- AlN in #216: LAK theoretical smallest direct gap 5.274 eV [experiment: AlN (F-43m): smallest direct gap 5.93 eV (film, spectroscopic ellipsometry)]
- Au, at a pressure of 8 GPa: PBE volume 17.1 Å³ per atom [experiment: Au (Fm-3m) at ambient pressure: volume 16.96 Å³/atom (diffraction)]
- CoCu in P4/nmm: optB88-vdW density of states within about 0.2 eV of the Fermi level 0.874 states/eV per atom, mean Fermi velocity 3.395 10⁵ m/s, spin polarisation near the Fermi level -62.95 %, largest spin moment on one atom 1.510 μB
- ZrGeO4 in P4/mmm: PBE density 6.042 g/cm³, mean distance to the nearest neighbour 2.148 Å, lattice constant a 3.536 Å, lattice constant c 5.009 Å, mean distance from the Ge site to its 8 nearest neighbours 2.138 Å
- ordered Cd0.5Mg0.5S0.5Se0.5 in #156: CHGNet 0.3.0 (machine-learned potential) volume 26.6 Å³ per atom
- Pb6S5Se in #12, -3% (100) biaxial strain: PBEsol theoretical band gap 0.00 eV
- InSe, ultrathin sheet: r2SCAN theoretical band gap 1.99 eV
- Sn2NiPtTi2 in #160: PBE energy of formation -0.66 eV per atom
- RuS2 in #205, at the lattice parameters of FeS2: PET-OMat-S (machine-learned potential) (remark: without LO-TO splitting) top optical phonon 506 cm⁻¹
- zuktamrurite (FeP2): r2SCAN hole mass (harmonic mean over directions) 1.637 m_e
- ordered Rb1.5K1.5AgO in #115: r2SCAN (remark: doubtful: it includes the strain energy of another functional's geometry) energy of formation -0.62 eV per atom
- NbSnPb2O6 in #123, at a pressure of 9 GPa: PBE volume 13.3 Å³ per atom
- Ni2CoFe in #166, -1% (0001) biaxial strain: LDA (VWN) net moment 1.27 μB per atom
- HfO2 in P42/nmc, +0.75% biaxial strain in the (001) plane: LDA lattice constant a 3.554 Å, lattice constant c 5.059 Å, density 10.94 g/cm³, mean distance to the nearest neighbour 2.058 Å, shortest distance from O to its first shell of neighbours 2.058 Å, longest distance from O to its first shell of neighbours 2.553 Å [experiment: unstrained HfO2 (phase not stated): density 10.2 g/cm³]
- Cd3STe2 in #8, at a pressure of 2 GPa: HSE06@PBE theoretical smallest direct gap 1.029 eV
- Al2In4As3Sb3 in #156, -1.6% [11-20] uniaxial strain: PBEsol lattice constant a 4.381 Å, lattice constant c 21.47 Å, density 5.192 g/cm³, mean distance to the nearest neighbour 2.626 Å, shortest distance from Sb to its first shell of neighbours 2.661 Å, longest distance from Sb to its first shell of neighbours 2.831 Å